DFT results

HSE12s+SOC run on CaYZn2 (No. 225) finished: calculated electronic band gap = 0.00 eV
AM05 run on Ti3CuZn2 (P4/mmm) finished: average volume per atom = 14.5 Å^3/atom
r2SCAN meta-GGA run on BaIr (No. 166) (remark: doubtful) finished: Drude plasma energy ħω_p along the c axis = 1.558 eV
GGA-PBEsol run on HfNbSn (I4mm) finished: K0 = 142 GPa
MACE-MPA-0 (machine-learned potential) run on In4AsP2Te (No. 65) finished: frequency of the lowest Γ-point optical mode (negative values denote imaginary frequencies) = -36.00 cm-1
HISS run on rhombohedral ferric fluoride (No. 167) (remark: not the ground state) finished: average volume per atom = 13.5 Å^3/atom [measured: volume 12.98 Å³/atom (diffraction)]
N12 run on Cs2KNaOI2 (No. 71), biaxial ε∥ = +1.2%, (001) plane finished: mean high-frequency relative permittivity = 3.075, zero-frequency electronic refractive index (directional average) = 1.754
r2SCAN meta-GGA run on Y2Ni2Al (Immm), on the lattice of Er2Ni2Al finished: frequency of the lowest Γ-point optical mode (negative values denote imaginary frequencies) = 133.9 cm-1
GGA-PBEsol run on Ag2CdSiSeTe3 (No. 8), biaxial ε∥ = -1.2%, (100) plane finished: average volume per atom = 28.6 Å^3/atom
PET-OMAD-S+D3(BJ) (machine-learned potential) run on CdZn3W4O16 (P2) finished: average volume per atom = 11.1 Å^3/atom
r²SCAN+SOC run on CuAg (No. 59), in the AuAg lattice finished: calculated electronic band gap = 0.00 eV
r2SCAN meta-GGA run on Ag2CuAl3 (No. 164), in the Pd2CuAl3 lattice finished: density of states within about 0.2 eV of the Fermi energy = 0.307 states/eV per atom, Drude plasma energy ħω_p averaged over directions = 6.448 eV, Drude plasma frequency for light polarized in the basal plane = 6.534 eV, Drude plasma energy ħω_p along the c axis = 6.271 eV, ρ × λ (directional average) = 11.09 10⁻¹⁶ Ω m², (ρλ)_ab = 10.71 10⁻¹⁶ Ω m²
GGA-PBEsol run on BaPtGa2 (No. 166) finished: elastic-constant Debye temperature TD = 215.4 K
MS2 run on CuTiP2 (No. 129) finished: average volume per atom = 13.5 Å^3/atom
rVV10 run on SnWS2Te2 (No. 156) (remark: without LO-TO splitting) finished: highest phonon wavenumber at q = 0 (without LO–TO splitting) = 350 cm-1
HSE06 hybrid DFT run on Cu2ThSb2 (No. 164) finished: frequency of the lowest Γ-point optical mode (negative values denote imaginary frequencies) = 63.24 cm-1